Calculated properties

Crystal & Space group & Case & Theory & Remark & Result & measured \\
\hline
ordered In$_{0.25}$Ga$_{0.25}$Al$_{0.5}$N & Cm & (001) plane strained biaxially by +1% & DFT (PBEsol) & - & lattice constant a 12.02 Å; lattice constant b 3.255 Å; lattice constant c 5.586 Å; density 5.084 g/cm³; mean distance to the nearest neighbour 1.936 Å; shortest distance from Al to its first shell of neighbours 1.879 Å & - \\
InAlSb$_{2}$ & P$\bar{4}$m2, tetragonal & +0.8% uniaxial strain parallel to [001] & r2SCAN meta-GGA & - & calculated smallest direct gap 0.893 eV & - \\
ZrTi3MoN5 & R3m & -2.4% biaxial strain in the (0001) plane & RPBE & - & density of states within about 0.2 eV of the Fermi level 0.365 states/eV per atom & - \\
InAlN$_{2}$ & P3m1, trigonal & - & r2SCAN meta-GGA & - & energy of formation -0.74 eV/atom & - \\
SnHfSi$_{2}$O$_{8}$ & Imm2, orthorhombic & - & r2SCAN meta-GGA & - & energy of formation -2.75 eV/atom & - \\
SnGeS$_{2}$ & - & two-dimensional crystal & HSEsol & - & calculated band gap 2.03 eV & - \\
RbNaO & P4/nmm, tetragonal & - & DFT (PBEsol) & - & lowest optical phonon at the zone centre (negative if imaginary) -104.1 cm⁻¹ & - \\
Mg$_{2}$ZrHfS$_{6}$ & R3, rhombohedral & - & HSE06 hybrid DFT & - & calculated band gap 2.58 eV & - \\
In$_{3}$GaTe$_{4}$ & I422, tetragonal & - & DFT-LDA & - & lowest optical phonon at the zone centre (negative if imaginary) -44.75 cm⁻¹ & - \\
AlBNP & P3m1, trigonal & - & DFT (PBE) & without LO-TO splitting & top optical phonon 826 cm-1 & - \\
Zn$_{2}$SnO$_{4}$ & Pbam, orthorhombic & (001) biaxial strain, ε = +1% & DFT (PBE) & - & mean electron mass 0.15 m_e & unstrained Zn2SnO4 (Fd-3m): electron mass = 0.23 m_e \\
Sn4GeSTe4 & R3m & +2% biaxial strain in the (11-20) plane & DFT (PBE) & - & volume 31.5 Å³/atom & - \\
cubic CsSnBr$_{3}$ & Pm$\bar{3}$m, cubic & (110) biaxial strain, ε = -0.5% & r2SCAN meta-GGA & - & hole mass (harmonic mean over directions) 0.061 m_e; energy relative to the unstrained cell 0.262 meV/atom; mean in-plane stress, positive in tension -0.186 GPa & - \\
beta-CsCl & - & - & PBE+D3(BJ) & - & volume 42.2 Å³/atom & volume = 43.24 Å³/atom (diffraction) \\
W2C & Pbcn & - & r2SCAN meta-GGA & - & energy of formation -0.03 eV/atom & W2C (β): formation enthalpy = -26 kJ/mol, or -0.0898 eV/atom (single crystal) \\
Ga$_{2}$TeSe & R3m, rhombohedral & (0001) biaxial strain, ε = -2.4% & r²SCAN+D3(BJ) & - & energy relative to the unstrained cell 11.29 meV/atom; mean in-plane stress, positive in tension -2.773 GPa & - \\
NaCl-type SnTe & - & at 0.5 GPa & r2SCAN meta-GGA & - & volume 31.8 Å³/atom & SnTe (Fm-3m) at ambient pressure: volume = 31.45 Å³/atom (diffraction) \\
Ga$_{5}$AlP$_{4}$As$_{2}$ & Cm, monoclinic & (100) biaxial strain, ε = -1.5% & GFN1-xTB (tight binding) & - & volume 22.3 Å³/atom & - \\
NaCuVN$_{2}$ & P$\bar{4}$m2, tetragonal & - & DFT (PBEsol) & - & net moment 0.15 μB/atom & - \\
ZrPtS$_{4}$ & P2/c, monoclinic & at 2 GPa & r²SCAN+D3(BJ)-ATM & - & mean electron mass 0.98 m_e & - \\
GeSiO4 & C2 & +4.5% uniaxial strain along [001] & r2SCAN meta-GGA & - & calculated band gap 5.17 eV & - \\
HfTa$_{3}$O$_{8}$ & P4/mmm, tetragonal & - & MACE-MPA-0 (machine-learned potential) & - & volume 10.6 Å³/atom & - \\
CrNiPt$_{2}$Cd$_{2}$ & R3m, rhombohedral & - & PET-OMat-S (machine-learned potential) & not the ground state & volume 19.9 Å³/atom & - \\
hexagonal YSi$_{2}$ & - & - & DFT (PBEsol) & - & density of states within about 0.2 eV of the Fermi level 0.579 states/eV per atom; mean Fermi velocity 6.994 10⁵ m/s & - \\